compound, space group, case, method, remark, result, experimental value
PbBi, "P-6m2, No. 187", -, TPSS, -, electronic density of states near the Fermi level (within about 0.2 eV) 0.581 states/eV per atom; ⟨v_F⟩ 11.02 10⁵ m/s, -
BiFeO3, R3c, at 5 GPa, r2SCAN+rVV10, -, average volume per atom 11.8 Å^3/atom, "BiFeO3 (R3c) at ambient pressure: volume = 12.40 Å³/atom (10 K, diffraction)"
InBN2, "P-4m2, No. 115", +1.5% axial strain along [110] at fixed cross-section, LDA, without LO-TO splitting, maximum zone-center phonon frequency (no LO-TO splitting) 884 cm-1, -
MgZnHfSnO6, "R3, No. 146", uniaxial strain ∥ [0001]: +2.4%, PBEsol, -, average volume per atom 11.4 Å^3/atom, -
Cd2Zn6S6TeSe, Pm, +1% biaxial strain in the (100) plane, PBEsol, -, m_e* 0.13 m0, -
W2MoS6, -, "2D slab, uniaxial strain ε_xx = +4.8%, x ∥ shortest lattice vector", r2SCAN, -, ionization potential (IP) 5.91 eV, -
bismuth antimonate, "Cmmm, No. 65", uniaxial strain ∥ [010]: +1.6%, PBE, -, average volume per atom 14.9 Å^3/atom, "unstrained BiSbO4 (C2/c): volume = 12.86 Å³/atom (293 K, diffraction)"
Ag3Sb, "Pmm2, No. 25", uniaxial strain ∥ [001]: -1%, optB88-vdW, -, electronic density of states near the Fermi level (within about 0.2 eV) 0.311 states/eV per atom; ⟨v_F⟩ 9.023 10⁵ m/s; strain energy 0.102 meV/atom; uniaxial normal stress (compression negative) -0.333 GPa, -
FePdNiPt, "P4/mmm, No. 123", -1.2% equibiaxial strain in (001), PBEsol, -, strain perpendicular to the (001) plane 1.528 %, -
Ge2SbInTe5, P3m1, P3m1 order with 30% unlike pairs, HSE06, -, calculated bandgap energy 0.00 eV, -
Ce3ZrO8, "C2/m, No. 12", -0.75% equibiaxial strain in (100), PET-OMat-S (machine-learned potential), -, strain energy 1.045 meV/atom; avg. in-plane stress (+ = tension) -1.710 GPa, -
Bi4O3S3, P2/m, on the lattice of Y4O3S3, r2SCAN, "doubtful: a control may not isolate what it is meant to, or may not be quite as described", calculated E_g^dir 0.765 eV, -
AuAg2Cu2In7, "P2, No. 3", -1% equibiaxial strain in (001), r2SCAN, -, electronic density of states near the Fermi level (within about 0.4 eV) 0.343 states/eV per atom; avg. in-plane stress (+ = tension) -0.870 GPa, -
Cu2PbSnSe4, "I-4, No. 82", -, PET-OMat-S+D3(BJ) (machine-learned potential), -, formation energy per atom -0.20 eV per atom, -
Al5InGa2Sb2As6, "Pm, No. 6", uniaxial strain ∥ [010]: +1%, PBEsol, -, m_e* 0.07 m0, -
WTiSi2, "Pmc21, No. 26", uniaxial strain ∥ [010]: -0.75%, r2SCAN, -, calculated bandgap energy 0.00 eV, -